Calculated properties

| compound | symmetry | system | functional | remark | result | measured |
|---|---|---|---|---|---|---|
| Cu₂Ag₇(100) surface | No. 2 | film 9.6 angstroms in thickness | HISS | - | theoretical electronic band gap 0.00 eV | - |
| Ba2RuO2Se2 | C2/m | (010) surface, 4.0 Å film | PBEsol | - | IP 3.28 eV | - |
| trinickel aluminide (Ni₃Al) | No. 194 | (101̄0) face, film 8.7 angstroms in thickness | PBEsol | - | net magnetic moment μ 0.12 Bohr magnetons per atom | - |
| Ba3SiO | Pnma | neutral Si vacancy, 40-atom cell | PBEsol | - | theoretical largest Eg near the Fermi energy 0.218 eV; theoretical ε(lowest unoccupied) − ε(highest occupied) 0.000 eV | undoped Ba3SiO (orthorhombic inverse perovskite, Pnma): band gap = 0.62 eV (ceramic, 300 K, diffuse reflectance) |
| Pt₃RhSb₈(0001) surface | No. 148 | film 7.4 angstroms in thickness | PBEsol | - | DOS within ~0.2 eV of EF 0.609 states/eV per atom | - |
| Mo₃As | No. 223 | - | SG4 | - | νH 0.328; aggregate compressional wave velocity VP 6.204 km/s; polycrystalline transverse sound velocity 3.142 km/s; elastic Debye temperature θD 427.1 K | - |
| Sc₂Se | No. 164 | P_Se center, substitution level 1/9 | HSE06 | - | DOS within ~0.4 eV of EF 0.842 states/eV per atom | - |
| Fe₃VTa₂ | No. 194 | - | PBEsol | - | net magnetic moment μ 0.37 Bohr magnetons per atom | - |
| SnZn₂SeS₃ | No. 8 | - | SOGGA11 | - | orientationally averaged effective hole mass (harmonic average) 0.748 m_0; median ħω of optical transitions 5.776 eV; alloy formation enthalpy from the P4̄2m parent compounds Zn₂SnSe₄ and Zn₂SnS₄ 4.436 meV/atom | - |
| Pt5NiAl9 | P3m1 | neutral Al vacancy (site 8 of 9), 45-atom cell | PBEsol | - | DOS within ~0.4 eV of EF 0.261 states/eV per atom | - |
| Y4CoPd | C2/c | (001) surface, 5.1 Å film | r2SCAN+rVV10 | - | DOS within ~0.2 eV of EF 0.786 states/eV per atom | - |
| AgCd2GaS4 | Pmn21 | Co substituting for Ga, 1 in 4 | N12 | doubtful: the moment doesn't fit the electron count, so bands are partly filled on this k-mesh | total magnetic moment per cell 3.869 μB; maximum spin magnetic moment on a single atom 2.299 μB | - |
| MoWS₂Te₂ | - | Cl_S center (next to 1 Mo and 2 W) in a sheet, substitution level 1/12 | HSE06 | - | theoretical largest Eg near the Fermi energy 1.318 eV; theoretical ε(lowest unoccupied) − ε(highest occupied) 0.000 eV | - |
| Sr2Bi2O5 | P21/m | Zr substituting for Bi (site 1 of 2), 1 in 8 | SOGGA | doubtful | total magnetic moment per cell 0.332 μB; maximum spin magnetic moment on a single atom 0.016 μB | - |
| Mo3S4 | R-3 | Sb substituting for Mo, 1 in 12 | PET-OMat-S (machine-learned potential) | - | substitution energy 3.55 eV | - |
| CoPt3Ni2 | Cmmm | - | PET-OMat-S (machine-learned potential) | - | bulk elastic modulus 195 GPa | - |
| platinum sesquisulfide (Pt₂S₃) | No. 166 | neutral V_S center (site 2 of 3), 30 atoms/cell | r2SCAN+D3(BJ)+SOC | - | DOS within ~0.4 eV of EF 0.295 states/eV per atom | - |
| LaAuAs | P3m1 | neutral C interstitial, 27-atom cell | HSE06 | - | DOS within ~0.4 eV of EF 0.317 states/eV per atom | - |
| Al₄Ir₂Mn(0001) surface | No. 166 | film 6.7 angstroms in thickness | PBEsol | doubtful | net magnetic moment μ 0.44 Bohr magnetons per atom | - |
| AgCaTeF | No. 129 | - | r2SCAN | - | electron band mass 0.26 m_0 | - |
| Ag2ClBr | Fmm2 | (010) surface, 5.9 Å film | r2SCAN | - | surface energy γ 0.14 J/m² | - |
| Ca3RhCu | Pmmn | (001) surface, 19.4 Å film | GAM | doubtful | DOS within ~0.2 eV of EF 0.673 states/eV per atom | - |
| InGaSSe | C2/m | neutral Ga vacancy, 24-atom cell, from the pure elements | MACE-MPA-0+D3(BJ) (machine-learned potential) | - | E_form 2.44 eV | - |
| Sr2FeReO6 | I4/m | (100) surface, 5.5 Å film | HSE06 | - | electron affinity 2.83 eV | - |